With r2SCAN, we obtain for HfCoRu2C in P4/mmm a volume of 13 A^3/atom.
Calculations on C13H17FO2 in C2 with r²SCAN+rVV10 yield a volume of 9 A^3/atom.
With r²SCAN+rVV10, we obtain for LaSiTe3 in P21/c, no. 14 a volume of 32 A^3/atom.
With r2SCAN, we obtain for TbRh3B2 in P6/mmm a volume of 13 A^3/atom.
Calculations on La2Ru2Ga2B in C2/m, no. 12 with r2SCAN yield a volume of 20 A^3/atom.
With r2SCAN, we obtain for Mg8Ga2Sn in C2/m, no. 12 a volume of 21 A^3/atom.
Calculations on C14H14AgClN4O4 in P-1, no. 2 with r²SCAN+rVV10 yield a volume of 10 A^3/atom.
Calculations on BaAg3Ga2 in P6/mmm with r2SCAN yield a volume of 22 A^3/atom.
With r²SCAN+rVV10, we obtain for Cs2PaOCl5 in I4mm, no. 107 a volume of 31 A^3/atom.
Calculations on C10H16O4S2 in P-1, no. 2 with r²SCAN+rVV10 yield a volume of 9 A^3/atom. In the lab, it shows a volume of 9.46 Å³/atom (193 K, diffraction).
With r2SCAN, we obtain for UNiZn in P-62m, no. 189 a volume of 17 A^3/atom.
With r²SCAN+U, we obtain for Rb4CeAc3O8 in R-3m a volume of 21 A^3/atom.
Calculations on C11H12N4O in C2/c, no. 15 with r²SCAN+rVV10 yield a volume of 9 A^3/atom.
With r2SCAN, we obtain for CuAu3Zn6 in P21/m a volume of 15 A^3/atom.
Calculations on YAm3N4 in Cmmm, no. 65 with r2SCAN yield a volume of 15 A^3/atom.
Calculations on C11H10N2O3S in P-1, no. 2 with r²SCAN+rVV10 yield a volume of 9 A^3/atom.